PET-OMAD-S (machine-learned potential) gives C15 TaV2 an average volume per atom of 14.6 Å3/atom. Experimentally, it has a volume of 15.29 Å³/atom (diffraction).

MS2 gives zinc-blende CuCl (+1.5% isotropic strain within the (110) plane) an average volume per atom of 19.5 Å3/atom. Experiment gives unstrained CuCl (F-43m) a volume of 19.90 Å³/atom (diffraction).

DFT-PBE gives In2GaAsSb2 (P3m1) an average volume per atom of 32.3 Å3/atom.

DFT (LDA) gives NaCl-type AgF (-1% isotropic strain within the (110) plane) an average volume per atom of 13.9 Å3/atom. As measured, unstrained AgF (Fm-3m) has a volume of 14.89 Å³/atom (diffraction).

PET-OMat-S (machine-learned potential) predicts that AgCu2Al (F-43m) (under an applied pressure of 6 GPa) has an average volume per atom of 13.4 Å3/atom.

PET-MAD-S 1.6 (machine-learned potential) gives Li2Mg2CS (P4mm) an average volume per atom of 16.0 Å3/atom.

PET-OMat-S (machine-learned potential) gives B2 ErZn (Pm-3m) (remark: not the ground state) an average volume per atom of 22.1 Å3/atom.

DFT-PBE predicts that GaSbSeTe2 (Imm2) has an average volume per atom of 28.3 Å3/atom.

DFT-r2SCAN predicts that HfN (P63/mmc) has an average volume per atom of 11.5 Å3/atom. Experimentally, HfN (Fm-3m) has a volume of 11.53 Å³/atom (diffraction).

PBE+D3 gives cubic K3Sb (Fm-3m) (under an applied pressure of 4 GPa) an average volume per atom of 31.1 Å3/atom. Experimentally, K3Sb (Fm-3m) at ambient pressure has a volume of 38.29 Å³/atom (diffraction).

r²SCAN+rVV10 gives 1T-PtS2 (P-3m1) an average volume per atom of 18.7 Å3/atom. In experiments on it, the volume is 18.26 Å³/atom (diffraction).

DFT-PBEsol gives HfCo2Si (P4/mmm) an average volume per atom of 12.5 Å3/atom.

PET-OMat-S (machine-learned potential) predicts that SnWO5 (Pm) ([001] axis strained uniaxially by +2.4%) has an average volume per atom of 14.5 Å3/atom.

optB86b-vdW predicts that Zr2NS (P4/mmm) has an average volume per atom of 14.9 Å3/atom.

EAM (force field) gives Ti2NiAl3 (Pmm2) an average volume per atom of 16.1 Å3/atom.

DFT-PBEsol gives Si4C3Ge (P63mc) (-4.5% uniaxial strain along [0001]) an average volume per atom of 12.2 Å3/atom.

PET-OMat-S (machine-learned potential) gives FeNi2TeO6 (R3) (+2% isotropic strain within the (0001) plane) (remark: not the ground state) an average volume per atom of 11.3 Å3/atom.

DFT-PBE predicts that Ge5As3 (Pm-3m) has an average volume per atom of 20.1 Å3/atom.

AM05 gives Cs2TlBiF6 (Fm-3m) an average volume per atom of 23.9 Å3/atom. In the lab, it shows a volume of 23.01 Å³/atom (diffraction).

DFT-PBE predicts that TiNbS4 (P-4m2) has an average volume per atom of 18.6 Å3/atom.

DFT (LDA) gives γ-GaSe (R3m) (-1.2% biaxial strain in the (0001) plane) an average volume per atom of 23.1 Å3/atom. Experimentally, unstrained GaSe (P63/mmc) has a volume of 24.13 Å³/atom (diffraction).

PW91 predicts that MgZn2N2 (P-3m1) has an average volume per atom of 11.2 Å3/atom.

DFT-PBEsol predicts that CoPt2NiSi4 (Pm) has an average volume per atom of 13.3 Å3/atom.

DFT-PBEsol predicts that TiCrN2 (P-3m1) has an average volume per atom of 8.9 Å3/atom.